DFT results

cubic CdSe (Fm-3m) | MACE-MPA-0 (machine-learned potential) | volume 23.7 Å³ per atom; vs measured: CdSe (P63mc): volume 28.05 Å³/atom (diffraction)
monoclinic CrTiCN (Cm), +1.2% biaxial strain in the (001) plane | DFT (PBEsol) | lattice constant a 5.122 Å | lattice constant b 3.027 Å | lattice constant c 5.020 Å | density 5.730 g/cm³ | mean distance to the nearest neighbour 2.065 Å | shortest distance from Ti to its first shell of neighbours 2.096 Å
PbSrTi2O6 (P4mm) | revPBE | hole mass (harmonic mean over directions) 1.523 m_e
cubic K2NaCrF6 (Fm-3m) | DFT-LDA | magnetic moment 0.30 μB per atom
calcite-type GaBO3 | HSEsol | computed band gap 6.14 eV
monoclinic YSc3GaN5 (Cm) | PET-OMAD-S (machine-learned potential) | formation energy -1.60 eV per atom
orthorhombic ScGe2NbO6 (Amm2) | HSE06 hybrid DFT | computed band gap 4.04 eV
trigonal In3PAsSb (P3m1), +1.5% shear strain between [1-100] and [0001] | MACE-MPA-0 (machine-learned potential) | energy relative to the unstrained cell 0.346 meV/atom | shear stress 0.241 GPa